First-principles data

Within r2SCAN+rVV10, wurtzite indium antimonide is found to have a volume per atom of 34.8 Å3/atom. When InSb (F-43m) is measured, the volume is 33.85 Å³/atom (diffraction).